First-principles data

lithium peroxide (F-43m, cubic) | DFT-PBEsol | mean atomic volume: 10 Å3/atom [measured: LiO (P63/mmc): volume 8.37 Å³/atom (diffraction)]
Mn23C6 (Fm-3m, cubic), at 6 gigapascals | DFT (r2SCAN) (remark: doubtful) | mean atomic volume: 10 Å3/atom [measured: Mn23C6 (Fm-3m) at ambient pressure: volume 10.25 Å³/atom (298 K, diffraction)]